Computed values

Task: estimate the DFT-LDA result for MgP2 (I4122).
Answer: atomic volume 20.6 Å³ per atom

Task: estimate the BEEF-vdW result for CaSi2Y (#38).
Answer: atomic volume 22.4 Å³ per atom

Task: estimate the GGA-PBEsol result for MoN6Ti5 (#189).
Answer: atomic volume 9.5 Å³ per atom

Task: estimate the GGA-PBEsol result for Al4CaGa3 (#123).
Answer: atomic volume 19.3 Å³ per atom

Q: What does GGA-PBEsol give for Co2P2Y (#139) (-2.4% biaxial strain in the (100) plane)?
A: The atomic volume is 12.9 Å³ per atom.

Q: What does GGA-PBEsol give for Ge2HfTa2Zr (#107)?
A: The atomic volume is 18.0 Å³ per atom.

Task: estimate the DFT-LDA result for rock-salt stannous telluride.
Answer: atomic volume 30.9 Å³ per atom
Experimentally, it has a volume of 31.45 Å³/atom (diffraction).

Task: estimate the r2SCAN meta-GGA result for BaNa2O2 (#164).
Answer: atomic volume 16.8 Å³ per atom

Task: estimate the r2SCAN+rVV10 result for CoGe4Pd (#166).
Answer: atomic volume 16.1 Å³ per atom

Q: What does HSE06 hybrid DFT give for potassium chromite (KCrO2) (#63)?
A: The atomic volume is 11.9 Å³ per atom.
In experiments on KCrO2 (R-3m), the volume is 11.97 Å³/atom (diffraction).

Q: What does r2SCAN+rVV10 give for cobalt zirconium hexafluoride (CoZrF6) (#148) (at 3 GPa)?
A: The atomic volume is 12.4 Å³ per atom.
In experiments on CoZrF6 (Fm-3m) at ambient pressure, the volume is 15.93 Å³/atom (diffraction).

Q: What does r2SCAN meta-GGA give for CdIn2Ni9 (#164)?
A: The atomic volume is 12.6 Å³ per atom.

Q: What does PET-MAD-S 1.6+D3(BJ) (machine-learned potential) give for Mo2SSe7W2 (#8)?
A: The atomic volume is 20.4 Å³ per atom.

Task: estimate the MACE-MPA-0 (machine-learned potential) result for AlNi2 (#36) (at 5 GPa).
Answer: atomic volume 11.6 Å³ per atom

Q: What does mBEEF give for Ag2BeGeS4 (#82)?
A: The atomic volume is 19.9 Å³ per atom.

Q: What does HSE06 hybrid DFT give for Hf2N6TiZr3 (#189)?
A: The atomic volume is 11.4 Å³ per atom.

Task: estimate the DFT-LDA result for D019 Ni3Sn.
Answer: atomic volume 12.1 Å³ per atom
Measurements on it find a volume of 12.89 Å³/atom (diffraction).

Task: estimate the HSE06 hybrid DFT result for CGaMo2 MAX phase.
Answer: atomic volume 13.1 Å³ per atom

Q: What does LAK give for IrTa7 (#200)?
A: The atomic volume is 18.3 Å³ per atom.

Task: estimate the r2SCAN meta-GGA result for Cs3KAg2P2 (Pm).
Answer: atomic volume 33.6 Å³ per atom

Q: What does r2SCAN meta-GGA give for PbPtZr (#216)?
A: The atomic volume is 22.5 Å³ per atom.

Q: What does vdW-DF3-opt2 give for AgCu4Zr (#216)?
A: The atomic volume is 13.8 Å³ per atom.

Q: What does GFN1-xTB (tight binding) give for Ge3Sn (#160) (+1% biaxial strain in the (0001) plane)?
A: The atomic volume is 26.5 Å³ per atom.

Task: estimate the GGA-PBEsol result for C2CsCu (#123).
Answer: atomic volume 27.5 Å³ per atom